Computed values

NbMo3B4 (Cm) by DFT-r2SCAN => volumetric mass density 8.34 g/cm³, E_compound − E_competing phases 6 meV/atom, cohesion energy 6.61 eV atom⁻¹, DOS at EF 0.41 per eV per atom
Na3Ga3WO6(AsO4)2 (No. 150) by DFT-r2SCAN => heat of formation -1.96 eV atom⁻¹
LuAuO2 (lutetium gold oxide) (No. 166) by DFT-r2SCAN => shear modulus of elasticity 32 GPa, Young's modulus of elasticity 89 GPa
LiInO2 (lithium indium oxide) (No. 25) by DFT-HSE06 => computed Eg^dir 3.38 eV, computed band gap with SOC 2.92 eV [experiment: LiInO2 (I41/amd): optical gap = 4.0 eV (from a Tauc plot, at an unstated temperature, by diffuse reflectance, on a powder)]
YbWO4 (Pbcn) by DFT-r2SCAN => volumetric mass density 8.79 g/cm³, E_compound − E_competing phases 12 meV/atom, cohesion energy 6.42 eV atom⁻¹
Ta10Ni2Rh3 intermetallic (No. 58), (110) face, spin-paired calculation by DFT-r2SCAN => surface formation energy 2.78 J/m²
Sr2MgPt2 (Immm), (114) surface by DFT-r2SCAN => workfunction 2.67 eV
LaCu4P2 (lanthanum copper phosphide) (No. 166) by DFT (LDA) => heat of formation -0.56 eV atom⁻¹
MgHgGeTe4 (No. 82) by DFT-HSE06 => computed Eg^dir 1.39 eV
RuOsB2 (ruthenium osmium boride) (No. 187) by DFT-r2SCAN => compression modulus 349 GPa
RbLaSi2Te2O12 (P312) by r2SCAN+rVV10 => cell volume per atom 13.6 Å3/atom
Sc5ZrN4 (P63/mmc), (21-30) surface by r2SCAN+rVV10 => surface formation energy 2.22 J/m²
Cu2SnTe3 (copper tin telluride) (No. 44), (011) face by r2SCAN+rVV10 => surface formation energy 0.49 J/m²
Zr2CuSi2PSe (P4/nmm) by DFT-r2SCAN => volumetric mass density 5.81 g/cm³, E_compound − E_competing phases 11 meV/atom, cohesion energy 5.33 eV atom⁻¹, DOS at EF 0.12 per eV per atom
NiTi(PO4)2 (No. 12), element: O, u: Ti 4 by r2SCAN+U with 4 eV on Ti => surface V_O formation energy 3.33 eV
Cs2LiCuMg2Te4 (No. 21) by DFT-HSE06 => computed electronic band gap 2.93 eV
Zr30In5CBi18 (R-3m) by DFT-r2SCAN => cell volume per atom 22.9 Å3/atom
UBC (No. 19) by DFT-r2SCAN => cell volume per atom 12.8 Å3/atom
Rb2Na12Sr3Te10 (R-3m) by vdW-DF-cx => volumetric mass density 3.48 g/cm³, E_compound − E_competing phases 99 meV/atom
KNbTe2 (potassium niobium telluride) (No. 194) by DFT-HSE06 => computed Eg^dir 0.97 eV, computed band gap with SOC 0.83 eV
Na4Cu2SbP (No. 38) by DD-r2SCANH with spin-orbit coupling => computed electronic band gap 1.29 eV
rock-salt MgSe (Fm-3m) by DFT-r2SCAN => volumetric mass density 4.20 g/cm³, E_compound − E_competing phases 14 meV/atom, cohesion energy 3.58 eV atom⁻¹ [experiment: density = 4.21 g/cm³ (rock salt); MgSe (phase not stated): cohesive energy = 662 kJ/mol (heats of formation)]
RbNbTe2 (rubidium niobium telluride) (No. 194) by r2SCAN+rVV10 => shear modulus of elasticity 28 GPa, Young's modulus of elasticity 71 GPa
Cs15AgPd8I16Cl32 (No. 44) by HSEsol => heat of formation -1.18 eV atom⁻¹